Simulation summary

AgBaBiSr in F-43m, no. 216 ((111)-plane biaxial strain: +4.5%) was studied in HSE06, where its theoretical minimum direct energy gap equals 0.446 eV, its total energy per atom referenced to zero strain equals 23.02 meV per atom and its mean in-plane normal stress in the tension-positive convention equals 2.166 GPa. Within r²SCAN, AgPdPt3 in C2/c, no. 15 is found to have a mean atomic volume of 15.5 Å3/atom. Within MS0, Bi3ScSe4Te2 in Cm, no. 8 is found to have a theoretical band gap of 0.80 eV. Within LDA, L12 Al3Ti in Pm-3m, no. 221 is found to have a mean atomic volume of 14.9 Å3/atom. Within optB88-vdW, ZrMoN in P4/nmm is found to have a density of states N(E) averaged over approximately E_F ± 0.2 eV of 0.427 states/eV per atom. RbLiBr2 in Immm (+1.5% uniaxial strain along [100], other dimensions held) was studied in GGA-PBEsol, where its total energy per atom referenced to zero strain equals 0.622 meV per atom and its axial stress under uniaxial loading (tensile positive) equals 0.429 GPa. Hf2Mo2V in R-3m, no. 166 was studied in r²SCAN, where its cell parameter a equals 4.640 Å, its unit-cell parameter c equals 13.96 Å, its D_calc equals 11.48 g/cm^3, its mean NN distance equals 2.712 Å, its shortest V–X distance (X in the first shell) equals 2.869 Å and its d_max from V to its first coordination shell equals 3.183 Å. Within HSE06, LuPd2Ga2 in I4/mmm (remark: doubtful: it includes the strain energy of another functional's geometry) is found to have a formation energy from the elements of -0.85 eV/atom. Within MS-B86bl, Ga2W in Cmcm, no. 63 (constrained to the WAl2 lattice) is found to have a density of states N(E) averaged over approximately E_F ± 0.2 eV of 0.258 states/eV per atom. SrAuSi in P63/mmc was studied in PET-OMat-S (machine-learned potential), where its lowest optical phonon frequency at Γ (imaginary shown as negative) equals 48.61 1/cm. spinel N4Zr3 was studied in evGW@r²SCAN, where its theoretical band gap equals 1.18 eV. As measured, N4Zr3 (cubic Th3P4 type, I-43d) has a band gap of 1.6 eV (direct; spectroscopy combined with theory, soft X-ray spectroscopy). MgBeSi2P4 in I-4 was studied in GLLB-SC, where its hole eff. mass (directional harmonic avg.) equals 0.407 m_0. Within r²SCAN, Ti3Pt2Si in P4/mmm (on the lattice of Ti3Pt2Ga) is found to have a density of states N(E) averaged over approximately E_F ± 0.2 eV of 0.873 states/eV per atom. ScAlO3 in Pmn21 was studied in HLE17 (remark: doubtful), where its electron effective mass equals 3.23 m_0. Within HSE06, AgCu in P4/mmm, no. 123 is found to have a formation energy from the elements of 0.08 eV/atom. Cd2SSe2TeZn2 in Amm2, no. 38 was studied in LDA, where its mean atomic volume equals 25.1 Å3/atom. As2Fe2O7 in C2/m, no. 12 (constrained to the Fe2P2O7 lattice) was studied in PBEsol+U, where its highest spin magnetic moment among all atomic sites equals 3.796 Bohr magnetons. Within BEEF-vdW, BeO2Rb2 in I4/mmm, no. 139 is found to have a mean atomic volume of 22.4 Å3/atom. Within PET-OMAD-S (machine-learned potential), CaN4SrTi2 in P4mm, no. 99 is found to have a mean atomic volume of 13.7 Å3/atom. Ag3NbO4 in Imm2, no. 44 was studied in GGA-PBEsol, where its theoretical minimum direct energy gap equals 0.749 eV. Within LAK, Al5Cu4Rh in P4/m, no. 83 is found to have a mean atomic volume of 13.3 Å3/atom. Within MS2, cubic perovskite AlO3Y is found to have a theoretical minimum direct energy gap of 3.814 eV. Within HSE06, Gd6O12Te in R-3, no. 148 is found to have a formation energy from the elements of -3.12 eV/atom. Within optPBE-vdW, HgSSeZn in R3m, no. 160 is found to have a mean atomic volume of 25.6 Å3/atom. SrNi in P63/mmc was studied in HSE06 (remark: without LO-TO splitting), where its highest optical phonon frequency at Γ equals 236 1/cm. TaO2F in Imma was studied in GAM, where its theoretical band gap equals 2.58 eV. Experimentally, TaO2F (perovskite-type with empty A site, Pm-3m) has a band gap of 4.1 eV (powder, diffuse reflectance). Within SG4, Bi2CaO6Zr in R-3, no. 148 is found to have a mean atomic volume of 15.1 Å3/atom. Within GAM, FSSc in P4/nmm, no. 129 (constrained to the YSF lattice) (remark: without LO-TO splitting) is found to have a highest optical phonon frequency at Γ of 300 1/cm. LaLiOS in P4/nmm, no. 129 was studied in r²SCAN+rVV10, where its mean atomic volume equals 17.4 Å3/atom. CoCu4Ni in P4/mmm, no. 123 was studied in BLYP, where its density of states N(E) averaged over approximately E_F ± 0.2 eV equals 0.699 states/eV per atom, its spin polarization P close to the Fermi level equals -35.54 % and its highest spin magnetic moment among all atomic sites equals 1.596 Bohr magnetons. Within GGA-PBEsol, SiTa in Pnma, no. 62 (uniaxial ε_[001] = +1%, ε_⊥ = 0) is found to have a density of states N(E) averaged over approximately E_F ± 0.2 eV of 0.529 states/eV per atom, a total energy per atom referenced to zero strain of 1.979 meV per atom and an axial stress under uniaxial loading (tensile positive) of 4.137 GPa. Al4PAs3 in Pm was studied in GGA-PBEsol, where its longitudinal wave velocity of the polycrystalline aggregate equals 6.153 km/s, its transverse elastic wave velocity in the polycrystal equals 3.410 km/s and its θ_D from elastic constants equals 402.0 K.